Simulation summary

Calculations on orthorhombic Ag<sub>2</sub>IInS<sub>2</sub> [Cmc2<sub>1</sub>, orthorhombic] with r²SCAN+rVV10 yield a theoretical band gap of 0.5 eV.
With HSE, we obtain for Mg2Sb [P-3m1] a theoretical band gap of 0.3 eV.
With HSE, we obtain for triclinic CuI<sub>7</sub> [P1, triclinic] a theoretical band gap of 1.2 eV.
With HSE06+D3, we obtain for hexagonal molybdenum diselenide [P-6m2, hexagonal] a theoretical band gap of 1.7 eV. When MoSe2 (P-6m2) is measured, the optical gap is 1.64 eV (film, 1 layer, 12 K, micro-photoluminescence).
With r²SCAN+rVV10, we obtain for cubic IrLi<sub>2</sub>Sb [F-43m, cubic] a theoretical band gap of 0.0 eV.
Calculations on elpasolite F<sub>6</sub>NaRb<sub>2</sub>Sc with r²SCAN yield a theoretical band gap of 7.8 eV.
With r²SCAN+rVV10, we obtain for CsVF6 [R-3] a theoretical band gap of 3.7 eV.
Calculations on rhombohedral B<sub>8</sub>F<sub>2</sub>Nb<sub>5</sub> [R-3m, rhombohedral] with r²SCAN yield a theoretical band gap of 0.0 eV.
Calculations on triclinic Br<sub>3</sub>I<sub>3</sub>Na [P1, triclinic] with DD-RSH-CAM with spin-orbit coupling yield a theoretical band gap of 2.6 eV.
With HSE, we obtain for trigonal As<sub>2</sub>Mg<sub>2</sub>Pb [P-3m1, trigonal] a theoretical band gap of 0.9 eV.
With GGA-PBEsol, we obtain for hexagonal B<sub>2</sub>CTi<sub>2</sub> [P6<sub>3</sub>/mmc, hexagonal] a theoretical band gap of 0.0 eV.
Calculations on langasite-type CTGS with r²SCAN yield a theoretical band gap of 4.8 eV.
Calculations on NH4Ga(HPO3)2 [P63] with HSE yield a theoretical band gap of 6.6 eV.
With r²SCAN, we obtain for cubic HgTb [Pm-3m, cubic] (remark: 4f levels left out) a theoretical band gap of 0.0 eV.
Calculations on trigonal As<sub>2</sub>CaO<sub>6</sub> [P-31m, trigonal] with HSE yield a theoretical band gap of 5.7 eV.
With DD-r²SCANH with spin-orbit coupling, we obtain for monoclinic Br<sub>5</sub>NaPb<sub>2</sub> [C2/c, monoclinic] a theoretical band gap of 3.9 eV.
Calculations on Na3Hg6Sn4F23 [P1] with HSE yield a theoretical band gap of 3.1 eV.
With G0W0 with spin-orbit coupling, we obtain for tetragonal magnesium indium telluride [I-4, tetragonal] a theoretical band gap of 2.1 eV.
Calculations on zinc-blende beryllium sulfide with HSE yield a theoretical band gap of 4.1 eV. In the lab, it shows a band gap of 5.5 eV.
Calculations on SrReN3 [Cc] with BEEF-vdW yield a theoretical band gap of 1.9 eV.
With HSE, we obtain for tetragonal Rb2KInF6 a theoretical band gap of 7.6 eV.
With GGA-PBEsol, we obtain for hexagonal PtSiTh [P6<sub>3</sub>mc, hexagonal] a theoretical band gap of 0.0 eV.
Calculations on Ca2Sn2GeTe5 [R-3m] with HSE yield a theoretical band gap of 1.0 eV.
With HSE, we obtain for rhombohedral Bi<sub>2</sub>GeSe<sub>4</sub> [R3m, rhombohedral] a theoretical band gap of 0.5 eV.
With r²SCAN+rVV10, we obtain for tetragonal In<sub>3</sub>Li<sub>2</sub>P<sub>5</sub>Zn<sub>2</sub> [I-4m2, tetragonal] a theoretical band gap of 1.3 eV.
With r²SCAN, we obtain for tetragonal dicalcium nitride [I4<sub>1</sub>/amd, tetragonal] a theoretical band gap of 0.0 eV.
With DD-r²SCANH with spin-orbit coupling, we obtain for orthorhombic MgO<sub>4</sub>Rb<sub>2</sub>Si [Cmc2<sub>1</sub>, orthorhombic] a theoretical band gap of 7.8 eV.
Calculations on antiperovskite La3InN [Pm-3m] with r²SCAN yield a theoretical band gap of 0.0 eV.
Calculations on orthorhombic As<sub>3</sub>KSn<sub>3</sub> [Pnma, orthorhombic] with r²SCAN+rVV10 yield a theoretical band gap of 0.7 eV.
With r²SCAN+rVV10, we obtain for tetragonal K<sub>5</sub>Te<sub>3</sub> [I4/m, tetragonal] a theoretical band gap of 0.4 eV.
With HSE, we obtain for CaGeI4 [Pmma] a theoretical band gap of 1.6 eV.
With r²SCAN, we obtain for LiTi2MoIn2 [P4/mmm] a theoretical band gap of 0.0 eV.